Compound	Symmetry	Case	Method	Remark	Result	measured
NbTaSrBa3S9	P3m1	-	SCAN	-	calculated smallest direct gap 0.839 eV	-
Ba4SeTe3	Cmmm	-	GGA-PBEsol	-	energy of formation -1.85 eV/atom	-
Ga3AgCa	I-4m2	-	GGA-PBEsol	-	resistivity times mean free path, ρλ (in the basal plane) 14.05 10⁻¹⁶ Ω m²; resistivity times mean free path, ρλ (along c) 11.48 10⁻¹⁶ Ω m²; Poisson's ratio (Hill average) 0.318; longitudinal speed of sound in a polycrystal 4.114 km/s; transverse speed of sound in a polycrystal 2.124 km/s; elastic Debye temperature 263.3 K	-
WLuO4	P2/c	+2.4% equibiaxial strain in (010)	GGA-PBEsol	without LO-TO splitting	top optical phonon 798 cm-1	-
FeLiF6	P312	-	MACE-MPA-0 (machine-learned potential)	-	elastic constant C44 7.90 GPa; Poisson's ratio (Hill average) 0.366; longitudinal speed of sound in a polycrystal 3.983 km/s; transverse speed of sound in a polycrystal 1.832 km/s; elastic Debye temperature 264.4 K	-
TaLaMg2O6	P21/c	-	r2SCAN+D3(BJ)-ATM	-	mean electron mass 1.64 m_e	-
B3As2Sb	Imm2	-1.5% [010] uniaxial strain	r²SCAN	-	calculated band gap 1.01 eV	-
TiScN	P3m1	constrained to the ScZrN lattice	r²SCAN	-	density of states within about 0.2 eV of the Fermi level 0.811 states/eV per atom; mean Fermi velocity 2.498 10⁵ m/s; Drude plasma energy (mean over directions) 3.068 eV; Drude plasma energy (in the basal plane) 3.286 eV; Drude plasma energy (along c) 2.580 eV; resistivity times mean free path, ρλ (mean over directions) 14.93 10⁻¹⁶ Ω m²	-
ScLaAsTe	R3m	-	PET-OMat-S (machine-learned potential)	-	lowest optical phonon at the zone centre (negative if imaginary) 100.2 cm⁻¹	-
Bi2AgRuO6	R3	-	HSE	doubtful	energy of formation -0.85 eV/atom	-
Zr2IrCo3	R-3m	-	GGA-PBEsol	-	lowest optical phonon at the zone centre (negative if imaginary) 61.73 cm⁻¹	-
InAlP2	Pmm2	-	optB88-vdW	-	calculated smallest direct gap 1.382 eV	Al0.5In0.5P (alloy, F-43m): smallest direct gap = 2.69 eV (film, 5 K)